Simulation summary

[PET-OMat-S+D3(BJ) (machine-learned potential)] trigonal BiSCl [#156]: volume = 28.0 Å³/atom; vs measured: BiSCl (Pnma): volume = 25.33 Å³/atom (diffraction)